Computed values

When hafnium silicate [I4₁md, #109] is calculated with DFT-r2SCAN, the computed minimum vertical band gap is 3.960 eV. When KNb₄O₅F [P4/mmm, #123] (+1.8% shear strain between [100] and [001]) is calculated with DFT (LDA), the N(E) within ~0.4 eV of EF is 0.243 states/eV per atom. When HfZrNb₃CN₄ [Imm2, #44] (-3% biaxial strain in the (001) plane, other dimensions held) is calculated with DFT-PBE, the mean nearest-neighbor separation is 2.166 Å, the distance from carbon to the closest atom in its first coordination shell is 2.165 Å and the maximum distance from C to its first-shell neighbors is 2.233 Å. In the lab, HfSe2 (P-3m1) shows a smallest direct gap of 2.02 eV (1T, reflectivity). We ran rev-vdW-DF2 on 1T-HfSe2 [P-3m1] and found that its computed minimum vertical band gap is 1.497 eV. We ran DFT-PBE on Eu₃InO [Pm3̄m, #221] and found that its maximum local spin moment is 6.589 Bohr magnetons. When HfNbN₂ [Imma, #74] is calculated with DFT-PBEsol, the E_f is -1.59 eV/atom. When cinnabar-type HgSe [P3121] (+4.5% biaxial strain in the (10-10) plane, other dimensions held) is calculated with DFT-PBEsol, the strain-induced change in total energy is 18.07 meV per atom and the ⟨σ∥⟩ (tension positive) is 2.043 GPa. We ran PBE+D3(BJ) on TaMoS₂Se₂ [P3m1, #156] and found that its volume is 19.3 Å³/atom. We ran DFT-PBE on Tm₂Ni₇AlAs₃ [I4̄m2, #119] and found that its lattice parameter along the a axis is 3.951 Å and its unit-cell edge length c is 24.58 Å. We ran DFT-r2SCAN on SnWO₅ [Cm, #8] (+1.5% biaxial strain in the (001) plane, other dimensions held) (remark: doubtful) and found that its direction-averaged hole mass mh (harmonic mean) is 5.791 m0. When WMo₃O₈ [P6̄m2, #187] is calculated with DFT (LDA), the electron band mass is 0.64 m0. When Ge₃Pb₂C₃ [P3m1, #156] is calculated with PET-OMat-S (machine-learned potential), the E_f is 0.86 eV/atom. We ran LAK on CaMg₄Hf [P6̄m2, #187] (remark: doubtful: it includes the strain energy of another functional's geometry) and found that its E_f is 0.12 eV/atom. When Cs₂AlGaS₄ [C2, #5] (+1.2% biaxial strain in the (001) plane) is calculated with MS2 (remark: doubtful), the direction-averaged hole mass mh (harmonic mean) is 2.749 m0. As measured, unstrained Cs2CuNbSe4 (Fddd) has a volume of 33.39 Å³/atom (293 K, diffraction). We ran DFT-PBEsol on Cs2CuNbSe4 [Fddd] (+4.5% uniaxial strain along [001]) and found that its volume is 33.4 Å³/atom. When Sn3SiGe2 [Imm2] (+2% biaxial strain in the (001) plane, other dimensions held) is calculated with DFT-PBEsol, the mean nearest-neighbor separation is 2.622 Å, the distance from silicon to the closest atom in its first coordination shell is 2.532 Å and the maximum distance from Si to its first-shell neighbors is 2.637 Å.